{"compound": "NaMgF3", "space_group": "Pnma", "method": "r²SCAN+rVV10", "V/N [Å³/atom]": 11.0, "experimental value": "volume = 11.18 Å³/atom (150 K, diffraction)"}
{"compound": "tetragonal LaPdSi₃", "space_group": "I4mm", "method": "r2SCAN", "formation energy per atom [eV atom⁻¹]": -0.73}
{"compound": "tetragonal ScIn₂Cl₄F", "space_group": "P4/mmm", "method": "r²SCAN+rVV10", "formation energy per atom [eV atom⁻¹]": -2.05}
{"compound": "rhombohedral LiAsTe₂", "space_group": "R3̄m", "method": "HSE06+D3", "formation energy per atom [eV atom⁻¹]": -0.41}
{"compound": "orthorhombic K₂PtP₂", "space_group": "Cmcm", "method": "r²SCAN+rVV10", "static dielectric constant ε_0": 12.2}
{"compound": "α-NaFeO2", "space_group": "R-3m", "method": "r²SCAN+U", "smallest principal effective mass of holes [m_e]": 2.06, "separation ΔE between the top valence band and the next lower band at the hole band edge [eV]": 0.00, "absolute CBM offset between spin channels [eV]": 0.00, "magnitude of the exchange splitting of the valence band edge [eV]": 0.00}
{"compound": "orthorhombic rubidium tin bromide", "space_group": "Pnma", "method": "r²SCAN+rVV10", "formation energy per atom [eV atom⁻¹]": -1.31}
{"compound": "NaWO2N", "space_group": "P212121", "method": "r²SCAN+rVV10", "min. optical phonon freq. [cm⁻¹]": 47, "highest phonon frequency at Γ with the non-analytical term correction [cm⁻¹]": 1114, "total width Δω of the hyperbolic spectral ranges [cm⁻¹]": 710, "lowest polar phonon frequency [cm⁻¹]": 78}
{"compound": "monoclinic octalithium silicate", "space_group": "Cm", "method": "a calculation of effective masses (r²SCAN on HSE06's structure, without spin-orbit coupling)", "average hole effective mass [m_e]": 6.91, "electron effective mass for density of states calculations [m_e]": 0.64, "electron effective mass in the lightest direction [m_e]": 0.55, "heaviest principal electron mass [m_e]": 0.73, "splitting between the lowest and next conduction bands at the conduction band minimum [eV]": 2.50, "valence-band DOS effective mass [m_e]": 12.96}
{"compound": "orthorhombic SbAsO₄", "space_group": "Pnma", "method": "HSE06", "formation energy per atom [eV atom⁻¹]": -1.26}
{"compound": "hexagonal HfBe₄Zn", "space_group": "P6̄m2", "method": "PBE", "current spin polarization P (majority minus minority) [%]": 0.0}
{"compound": "orthorhombic CaSn₄", "space_group": "Cmmm", "method": "r2SCAN", "formation energy per atom [eV atom⁻¹]": -0.20}